{"compound": "MnCr2GeSe6", "space_group": "R3", "method": "HSE06", "calculated band gap [eV]": 0.81}
{"compound": "SrCoF6", "space_group": "R-3", "method": "r²SCAN+U", "other spins edge below the valence band top [eV]": 0.41, "other spins edge above the conduction band bottom [eV]": 0.56}
{"compound": "C4H7N3O2", "space_group": "P21/c", "method": "r²SCAN+rVV10 shifted to the HSE06 gap", "refractive index at 589 nm (at 30° from c)": 1.49, "refractive index at 589 nm (at 18° from a)": 1.91, "refractive index at 589 nm (along b)": 1.92}
{"compound": "Bi2OS2", "space_group": "P4/nmm", "method": "GW (G0W0@r²SCAN)", "calculated band gap [eV]": 1.37, "lab value": "band gap = 0.99 eV (tetragonal layered, CeOBiS2 type, powder, diffuse reflectance)"}